Formula, Space group, Case, Functional, Remark, Result, measured
NaCl-type InP, -, -, DFT-PBEsol, -, formation energy per atom -0.02 eV/atom, InP (F-43m): formation enthalpy = -88.7 kJ/mol (298 K)
Li2HCl, R-3m, -, DFT-r2SCAN, without LO-TO splitting, highest Γ-point phonon frequency 766 cm⁻¹, -
Na2ZnO2, Ibam, -, DFT-PBE, -, D_calc 3.448 g/cm^3; ⟨d_NN⟩ 2.133 Å; unit cell dimension a 5.662 Å; lattice constant b 8.965 Å; c 5.441 Å; ⟨d⟩ from the O site to its 2 NNs 2.027 Å, -
TaAs, I4_1md, -, SevenNet-0 (machine-learned potential), -, formation energy per atom -0.48 eV/atom, -
jacobsite (MnFe2O4), -, -, DFT-r2SCAN, -, average volume per atom 10.8 Å3/atom, volume = 10.96 Å³/atom (diffraction)
Ag2Hg, P-6m2, -, PBE+D3(BJ), -, average volume per atom 18.7 Å3/atom, -
Cd2HgZnS4, P3m1, ordered P3m1 structure with 30% unlike-atom pairs, PET-OMAD-S+D3(BJ) (machine-learned potential), -, formation energy per atom -0.58 eV/atom, -
HgZn2S2Se, Imm2, -, PW91, -, conduction-band effective mass 0.08 m_e, -
ZrRuC, P-62m, biaxially strained by +1.2% in the (11-20) plane, DFT-r2SCAN, -, density of states N(E) averaged over approximately E_F ± 0.2 eV 0.454 states/eV per atom, -
GeSiO4, Pc, -, DFT (LDA), -, distance from silicon to the closest atom in its first coordination shell 1.620 Å; longest Si bond length in the first coordination shell 1.626 Å, -
Ag3I2Br, P-6m2, -, DFT-PBE, -, conduction-band effective mass 0.15 m_e, -
K2Ca2AsBi, P4mm, -, DFT-PBE, -, shear modulus (VRH average) 9.63 GPa; Young's modulus (Voigt–Reuss–Hill average) 24.66 GPa; elastic tensor component C11 38.91 GPa; elastic tensor component C12 3.69 GPa; elastic tensor component C13 13.15 GPa, -
ScPb2BiO6, Fm-3m, -, MACE-MPA-0 (machine-learned potential), -, formation energy per atom -1.72 eV/atom, -
K2SeO, P6_3mc, -, DFT-PBEsol, -, formation energy per atom -1.08 eV/atom, -
YIn2GaO6, R3, -2% uniaxial strain along [1-100], DFT-r2SCAN, -, calculated E_g^dir 2.787 eV, -
Rh, Fm-3m, -, DFT-PBE, -, average volume per atom 14.1 Å3/atom, volume = 13.75 Å³/atom (diffraction)
Ga3Al3N5P, P3m1, uniaxially strained by +0.5% along [1-100], DFT-PBE, -, unit cell dimension a 3.277 Å; c 16.17 Å; D_calc 4.331 g/cm^3; ⟨d_NN⟩ 1.976 Å; distance from phosphorus to the closest atom in its first coordination shell 2.225 Å; longest P bond length in the first coordination shell 2.389 Å, -
BaMnPBi, I-4m2, in the BaMnPSb lattice, DFT-PBEsol, -, ⟨d_NN⟩ 2.769 Å; ⟨d⟩ from the Bi site to its 4 NNs 2.985 Å, -
Li2BiNbO6, R3, -, DFT-PBEsol, -, calculated E_g^dir 1.504 eV, -
ZrS2, -, "2D sheet, in-plane strain: +1.5%, biaxial", DFT-PBEsol, -, lowest zone-centre optic mode frequency (negative when imaginary) 63.89 cm⁻¹, -
TaC, P63/mmc, -, PET-OMat-S (machine-learned potential), -, shear modulus (VRH average) 69.40 GPa; Young's modulus (Voigt–Reuss–Hill average) 190.0 GPa; energy difference ΔE vs. the rock salt (B1) structure 176.9 meV per atom, "TaC (Fm-3m): shear modulus = 221 GPa, Young's modulus = 560 GPa"
SnSi4C2Ge3, Cm, -, SevenNet-l3i5 (machine-learned potential), -, formation energy per atom 0.18 eV/atom, -
In3GaS6, R3, biaxially strained by -1.5% in the (0001) plane, PBEsol+D3(BJ), -, conduction-band effective mass 0.07 m_e, -
ReSSe, R3m, -, PBE+D3(BJ), -, unit cell dimension a 3.126 Å; c 19.14 Å; D_calc 9.142 g/cm^3; ⟨d_NN⟩ 2.436 Å, -
HgBiAlTe4, I-4, -, PET-OMAD-S (machine-learned potential), -, formation energy per atom -0.17 eV/atom, -
NbSe2, -, "2D sheet, in-plane strain: -2.4%, biaxial", SevenNet-0 (machine-learned potential), without LO-TO splitting, highest Γ-point phonon frequency 278 cm⁻¹, -
RbO, P6_3/mmc, -, WC, -, formation energy per atom -1.15 eV/atom, Rb2O2 (Immm): formation enthalpy = -472 kJ/mol (298 K)
MnGeN2, P3m1, biaxially strained by -2% in the (0001) plane, DFT (LDA), not the ground state, density of states N(E) averaged over approximately E_F ± 0.2 eV 0.526 states/eV per atom; mean Fermi speed 2.330 10⁵ m/s; spin polarization around the Fermi energy -44.26 %; maximum site-projected spin moment 1.825 μ_B, "unstrained MnGeN2 (Pna21): ordered moment = 3.5 μB (for Mn, 298 K)"
LaSb2As3, P-6m2, biaxially strained by -0.75% in the (10-10) plane, DFT-r2SCAN, -, average volume per atom 26.3 Å3/atom, -
Ir2PtNiAl4, Pm, -, PET-OMat-S (machine-learned potential), -, shear modulus (VRH average) 76.04 GPa; Young's modulus (Voigt–Reuss–Hill average) 200.0 GPa; isotropic Poisson ratio (VRH) 0.315; longitudinal acoustic velocity (polycrystalline average) 5.033 km s⁻¹; polycrystalline transverse sound velocity 2.616 km s⁻¹; Debye temperature from elastic wave velocities 362.2 K, -
MgZnSSe, P3m1, biaxially strained by +1% in the (0001) plane, DFT-PBE, -, lowest zone-centre optic mode frequency (negative when imaginary) 59.22 cm⁻¹; average ε_∞ 5.370, -
PdTeSe, C2/m, "+1.5% uniaxial strain along [010], other dimensions held", PET-OMat-S (machine-learned potential), -, strain energy 1.785 meV per atom; axial stress under uniaxial loading (tensile positive) 1.675 GPa, -